PET-OMat-S (machine-learned potential) gives PtYP (P-6m2, hexagonal) an elastic constant C44 of 54.32 GPa, a Poisson's ratio (Hill average) of 0.329, a longitudinal speed of sound in a polycrystal of 4.549 km/s, a transverse speed of sound in a polycrystal of 2.296 km/s and an elastic Debye temperature of 286.4 K.
SevenNet-l3i5 (machine-learned potential) gives MoTiTa₂Si₄ (Pmm2, orthorhombic) (+0.5% uniaxial deformation along [010]) an energy relative to the unstrained cell of 0.154 meV/atom and a uniaxial stress, positive in tension of 0.656 GPa.
r2SCAN predicts that Ga₃Ru₇ (C2/m, monoclinic) has a formation energy of -0.02 eV per atom.
PBEsol gives MoRu4Co3 (Cmm2) (at 4.5 GPa) a volume of 12.2 Å³ per atom.
PET-MAD-S 1.6 (machine-learned potential) predicts that WIn₆O₁₂ (R-3, rhombohedral) ((11-20)-plane biaxial strain: +1.5%) has a volume of 12.5 Å³ per atom. Experiment gives unstrained WIn6O12 (R-3) a volume of 12.19 Å³/atom (diffraction).
PBEsol predicts that SnCu₆Sr₂ (C2/m, monoclinic) (remark: without LO-TO splitting) has a highest zone-center phonon frequency of 211 cm⁻¹.
rev-vdW-DF2 predicts that CI₄ (carbon tetraiodide) (I-42m, tetragonal) (+0.8% uniaxial deformation along [110]) has a calculated smallest direct gap of 0.646 eV.
TASK gives In₄HgSb₄Te (R3m, rhombohedral) (at the lattice parameters of HgIn₄As₄Te) a calculated smallest direct gap of 0.990 eV.
PBEsol+U predicts that InMnVF6 (P312) (-3.6% uniaxial strain along [11-20]) has a net magnetic moment of 0.78 μB per atom.
WC predicts that Pd₃S (Cmcm, orthorhombic) ((010)-plane biaxial strain: +2%) has a density of states within about 0.2 eV of the Fermi level of 0.431 states/eV per atom.
LDA+SOC gives TiTa₂Ge (Cmcm, orthorhombic) a density of states within about 0.2 eV of the Fermi level of 0.761 states/eV per atom.
HSE06 gives Rb2LaReN4 (I-4) (at 0.5 GPa) a lattice constant a of 6.281 Å, a lattice constant c of 8.736 Å, a density of 5.320 g/cm³, a mean distance to the nearest neighbour of 2.186 Å and a change in volume of -1.352 %.